Calculated properties

honeycomb sodium iridate was studied in vdW-DF3-opt2, where its lattice parameter a equals 5.484 Å, its unit cell dimension b equals 9.461 Å, its c lattice constant equals 5.556 Å and its β equals 109.54 °. As measured, it has a = 5.427, b = 9.395, c = 5.614 Å (monoclinic honeycomb, single crystal, x-ray diffraction, on the paper's own axes). Within revPBE, wolframite nickel(II) tungstate is found to have a lattice parameter a of 4.663 Å, a unit cell dimension b of 5.763 Å, a c lattice constant of 4.979 Å and a β of 90.17 °. Measurements on NiWO4 (P2/c) find a = 4.599, c = 4.907 Å (monoclinic wolframite, diffraction, on the paper's own axes). Within PBE, RbSb (space group P212121) is found to have a lattice parameter a of 7.357 Å, a unit cell dimension b of 7.502 Å and a c lattice constant of 13.032 Å. In experiments on it, a = 7.197, b = 7.315, c = 12.815 Å (diffraction, on the paper's own axes). Within PBE0, permingeatite (Cu3SbSe4) is found to have a lattice parameter a of 5.685 Å and a c lattice constant of 11.335 Å. In the lab, it shows a = 5.645 Å (famatinite). Within vdW-DF-cx, CsNbB2O6 (space group Pmn21, No. 31) is found to have a lattice parameter a of 7.591 Å, a unit cell dimension b of 3.972 Å and a c lattice constant of 9.728 Å. Experiment gives it a = 7.527, b = 3.988, c = 9.717 Å (diffraction, on the paper's own axes). Within revPBE, FeCr2O4 (space group Fd-3m) is found to have a lattice parameter a of 8.453 Å. Measurements on it find a = 8.378 Å (spinel, 298 K). Within revPBE, A15 Nb3Ir is found to have a lattice parameter a of 5.182 Å. When it is measured, a = 5.135 Å (A15). zinc phosphorus trisulfide (space group C2/m, No. 12) was studied in LAK, where its lattice parameter a equals 6.034 Å, its unit cell dimension b equals 10.462 Å, its c lattice constant equals 6.938 Å and its β equals 106.60 °. Experiment gives it a = 5.958, b = 10.325, c = 6.765 Å (monoclinic layered, single crystal, single-crystal XRD, on the paper's own axes). Ba3Tb2P4S16 (space group Pbcn) was studied in r2SCAN0, where its lattice parameter a equals 19.267 Å, its unit cell dimension b equals 10.345 Å and its c lattice constant equals 12.705 Å. Experiment gives it a = 19.113, b = 10.261, c = 12.616 Å (293 K, diffraction, on the paper's own axes). Within vdW-DF2, manganese bromide (space group P-3m1, No. 164) is found to have a lattice parameter a of 3.981 Å and a c lattice constant of 6.374 Å. Measurements on it find a = 3.89 Å. Within SCAN, tetragonal PTO is found to have a lattice parameter a of 3.846 Å and a c lattice constant of 4.415 Å. In experiments on PbTiO3 (P4mm), a = 3.901, c = 4.15 Å (300 K, synchrotron powder XRD). K3GdF6 (space group P21/c, No. 14) was studied in BLYP, where its lattice parameter a equals 6.500 Å, its unit cell dimension b equals 6.733 Å, its c lattice constant equals 11.284 Å and its β equals 124.17 °. When it is measured, a = 6.376, b = 6.592 Å (single crystal, single-crystal X-ray diffraction, on the paper's own axes).